M'-TaYO4, (010) biaxial strain, ε = +1% by GGA-PBE (remark: doubtful: the result may have an error that comes from the set-up or the analysis) -> average electron effective mass 1.83 m_0
Zr3HfS8 (P-4m2, no. 115) by PBE0 -> calculated energy gap 2.34 eV
Al2B3N4P (Imm2, no. 44), +3.38% shear, axes [001] and [100] by GGA-PBE (remark: doubtful) -> harmonic mean of the directional hole effective masses 0.420 m_0
InAl5P6 (Cm), -3% uniaxial strain along [010] by GGA-PBE -> a-axis length 20.66 Å, unit-cell parameter b 3.819 Å, lattice parameter c 6.492 Å, density ρ 2.823 g/cm³, mean distance to the closest neighbouring atom 2.380 Å, minimum distance from In to its nearest neighbors 2.508 Å
FeB-type ZrSi by PET-OMAD-S (machine-learned potential) -> E_f -1.03 eV/atom; vs lab value: formation enthalpy -35.3 kcal/mol (B27, 298 K)
ZrGeSi2O8 (C2, no. 5) by GGA-PBEsol -> average electron effective mass 0.66 m_0
β-Si3N4 (P63/m), +1% biaxial strain in the (0001) plane, other dimensions held by HSE06@PBE -> calculated E_g^dir 6.046 eV; vs lab value: unstrained Si3N4 (cubic spinel, Fd-3m): band gap 4.8 eV (powder, soft X-ray absorption and emission spectroscopy)
trigonal Se by GGA-PBE -> average electron effective mass 0.25 m_0
hexagonal epsilon-NbN, P63/mmc before relaxation by r2SCAN meta-GGA -> density of electronic states g(E) within roughly 0.2 eV on either side of the Fermi level 0.515 states/eV per atom, energy relative to the WC-type phase 255.7 meV/atom
TiTaO4 (Cmmm), at 2.5 GPa by LDA+U -> calculated energy gap 0.00 eV
CuRhTi2 (P4/mmm, no. 123) by GGA-PBEsol -> mean atomic volume 14.2 Å³ per atom
Ni5CoFe6 (P4/mmm, no. 123) by MEAM (force field) -> single-crystal elastic constant C44 84.21 GPa
hcp Pt, (0001) biaxial strain, ε = +4.5% by MACE-MPA-0 (machine-learned potential) -> lowest ω_opt(Γ) (< 0 if imaginary) 34.74 cm^-1
AlMn2Nb (Fm-3m, no. 225) by SevenNet-l3i5 (machine-learned potential) -> E_f -0.29 eV/atom
CoNi3Si8 (Pm-3m), -0.8% biaxial strain in the (110) plane by GGA-PBEsol -> strain energy 1.713 meV/atom, average in-plane stress (tensile positive) -2.649 GPa
rutile GeO2 (P42/mnm), -1% biaxial strain in the (100) plane by revPBE+D3(BJ) -> strain energy 2.131 meV/atom, average in-plane stress (tensile positive) -3.489 GPa
rock-salt ScSb (Fm-3m, no. 225) by GGA-PBE -> density of electronic states g(E) within roughly 0.2 eV on either side of the Fermi level 0.181 states/eV per atom, average band velocity magnitude at E_F 6.581 10⁵ m/s
In3Au3Co2 (P3m1, no. 156), uniaxially strained by -3% along [0001] by DFT-LDA -> net magnetic moment μ 0.32 μB/atom
8H-ZnS, uniaxially strained by -1% along [0001] by r2SCAN meta-GGA -> average lateral strain 0.226 %
In6P5As (Cm, no. 8), uniaxially strained by +1% along [001] by GGA-PBE -> calculated energy gap 0.44 eV
SnSi6C7 (R3m, no. 160), +6.75% shear, axes [0001] and [1-100] by GFN1-xTB (tight binding) -> strain energy 16.69 meV/atom, σ_shear 6.908 GPa
ZrTi2Ba3O9 (Cmmm, no. 65), (001) biaxial strain, ε = -1.6% by GGA-PBE -> calculated energy gap 2.05 eV
SmBCO (Cu3SmBa2O7), under biaxial strain of -3% in the (001) plane, other dimensions fixed by GGA-PBEsol -> mean distance to the closest neighbouring atom 2.027 Å, minimum distance from Sm to its nearest neighbors 2.356 Å, maximum first-shell Sm–neighbour separation r_max 2.373 Å
AuGaAlP3 (P3m1) by PET-OMat-S (machine-learned potential) -> lowest ω_opt(Γ) (< 0 if imaginary) 56.71 cm^-1